{"formula": "ordered Ba₀.₅Sr₀.₅HfSe₆", "case": "atomically thin sheet", "xc": "rVV10", "remark": "doubtful: it includes the strain energy of another functional's geometry", "energy of formation [eV/atom]": -0.73}
{"formula": "orthorhombic PbHfS₃", "sg": "Pnma", "xc": "WC", "remark": "doubtful: it includes the strain energy of another functional's geometry", "energy of formation [eV/atom]": -1.18}
{"formula": "Hf4Zr2CN5", "sg": "Cm", "xc": "PET-OMat-S (machine-learned potential)", "energy of formation [eV/atom]": -1.70}
{"formula": "cubic Sr2NiWO6", "sg": "Fm-3m", "xc": "PBEsol", "energy of formation [eV/atom]": -2.40}
{"formula": "β-NbNO", "xc": "SevenNet-l3i5 (machine-learned potential)", "energy of formation [eV/atom]": -1.65}
{"formula": "monoclinic Ge₂Bi₂Te₅", "sg": "Cm", "lab value": "Ge2Bi2Te5 (P-3m1): formation enthalpy = -210 kJ/mol (powder, 298 K, EMF of concentration cells)", "xc": "PET-MAD-S 1.6 (machine-learned potential)", "energy of formation [eV/atom]": -0.11}
{"formula": "trigonal ordered ScGe₂In₀.₅Ga₀.₅Te₅", "sg": "P3m1", "xc": "PET-OMat-S (machine-learned potential)", "remark": "doubtful: it includes the strain energy of another functional's geometry", "energy of formation [eV/atom]": -0.42}
{"formula": "cubic BeAlB", "sg": "F4̄3m", "xc": "PET-OMat-S (machine-learned potential)", "energy of formation [eV/atom]": -0.07}
{"formula": "1T-HfS2", "sg": "P-3m1", "case": "sheet, 1 layer", "xc": "PET-OMAD-S+D3(BJ) (machine-learned potential)", "energy of formation [eV/atom]": -1.57}
{"formula": "monoclinic ZnSiO₃", "sg": "C2/m", "lab value": "ZnSiO3 (phase not stated): formation enthalpy = -1263 kJ/mol (298 K)", "xc": "PBE", "remark": "doubtful: it includes the strain energy of another functional's geometry", "energy of formation [eV/atom]": -1.99}
{"formula": "rhombohedral ordered Cd₀.₅Hg₀.₅Se₀.₅Te₀.₅", "sg": "R3m", "xc": "PBE", "remark": "doubtful: it includes the strain energy of another functional's geometry", "energy of formation [eV/atom]": -0.31}
{"formula": "tetragonal ordered FeS₀.₅Se₀.₅", "sg": "P4mm", "xc": "PET-OMat-S (machine-learned potential)", "remark": "doubtful: it includes the strain energy of another functional's geometry", "energy of formation [eV/atom]": -0.41}
{"formula": "orthorhombic Ta₃Hf₅Si₈", "sg": "Pmm2", "xc": "PBE", "energy of formation [eV/atom]": -0.36}
{"formula": "monoclinic ordered Zr₀.₄Ti₀.₆N", "sg": "C2/m", "xc": "PET-MAD-S 1.6 (machine-learned potential)", "energy of formation [eV/atom]": -1.93}
{"formula": "AgCuAl2", "sg": "Imm2", "xc": "PET-MAD-S 1.6 (machine-learned potential)", "energy of formation [eV/atom]": -0.04}
{"formula": "trigonal GaAl₂PAs₂", "sg": "P3m1", "xc": "SCAN", "remark": "doubtful: it includes the strain energy of another functional's geometry", "energy of formation [eV/atom]": -0.57}
{"formula": "ordered NbWS₂Te₁.₅Se₀.₅", "case": "atomically thin sheet", "xc": "PBEsol", "energy of formation [eV/atom]": -0.64}
{"formula": "rhombohedral LaNi₂Si", "sg": "R3̄m", "xc": "PBEsol", "energy of formation [eV/atom]": -0.69}
{"formula": "orthorhombic Ni₂CuSn", "sg": "Ama2", "xc": "BLYP", "remark": "doubtful: it includes the strain energy of another functional's geometry", "energy of formation [eV/atom]": 0.08}
{"formula": "Mg3Zn2CdTe6", "sg": "Cm", "xc": "PET-OMat-S (machine-learned potential)", "energy of formation [eV/atom]": -0.67}
{"formula": "B2NP", "sg": "R3m", "xc": "PBEsol", "remark": "doubtful: it includes the strain energy of another functional's geometry", "energy of formation [eV/atom]": -0.35}
{"formula": "TaNb3Ru4", "sg": "Cmmm", "xc": "PBEsol", "energy of formation [eV/atom]": -0.27}
{"formula": "tetragonal LiTiO₂", "sg": "I4₁/amd", "xc": "r2SCAN+rVV10", "remark": "doubtful: it includes the strain energy of another functional's geometry", "energy of formation [eV/atom]": -2.95}
{"formula": "monoclinic CrPAs", "sg": "C2/m", "xc": "PBE", "remark": "doubtful: it includes the strain energy of another functional's geometry", "energy of formation [eV/atom]": -0.26}
{"formula": "cubic PdSi", "sg": "P2₁3", "lab value": "PdSi (Pnma): formation enthalpy = -57.7 kJ/mol, or -0.299 eV/atom (298 K)", "xc": "PBE", "energy of formation [eV/atom]": -0.37}
{"formula": "monoclinic ordered Al₀.₅Ga₁.₅O₃", "sg": "Cm", "xc": "PBE+D3(BJ)", "remark": "doubtful: it includes the strain energy of another functional's geometry", "energy of formation [eV/atom]": -2.17}
{"formula": "monoclinic Hf₂Nb₄B₅", "sg": "C2", "xc": "PBE", "energy of formation [eV/atom]": -0.52}
{"formula": "orthorhombic TiSi", "sg": "Cmmm", "lab value": "TiSi (Pnma): formation enthalpy = -143 kJ/mol (mass spectrometry)", "xc": "PBE", "energy of formation [eV/atom]": -0.53}
{"formula": "triclinic SbI₃Cl₃F₅", "sg": "P1", "xc": "LDA", "remark": "doubtful: it includes the strain energy of another functional's geometry", "energy of formation [eV/atom]": -1.36}
{"formula": "In₅GaSe₆", "case": "atomically thin sheet", "xc": "SCAN", "remark": "doubtful: it includes the strain energy of another functional's geometry", "energy of formation [eV/atom]": -0.60}
{"formula": "monoclinic InGaBAl₃P₆", "sg": "Cm", "xc": "PBEsol", "energy of formation [eV/atom]": -0.33}
{"formula": "monoclinic Ni₃Al₄", "sg": "C2/m", "xc": "PBEsol", "energy of formation [eV/atom]": -0.41}